First-principles data

As measured, Cs3Sb2Br9 (P-3m1) has a = 7.896, c = 9.699 Å (trigonal layered halide perovskite, synchrotron powder XRD). Calculations on caesium antimony bromide (P-3m1) with optB88-vdW yield a lattice constant a of 7.864 Å and a lattice constant c of 9.730 Å.

As measured, Bi2Se3 (R-3m) has a Debye temperature of 182 K. With HSE06+D3, we obtain for paraguanajuatite (dibismuth triselenide) a Debye temperature of 201 K.

In the lab, KMgF3 (Pm-3m) shows an electronic permittivity of 2.04 (cubic perovskite). With revPBE, we obtain for perovskite potassium trifluoromagnesate an electronic permittivity of 2.03.

When TiB2 (P6/mmm) is measured, a = 3.03, c = 3.229 Å (hexagonal). With DFT (PBEsol), we obtain for hexagonal titanium diboride a lattice constant c of 3.186 Å.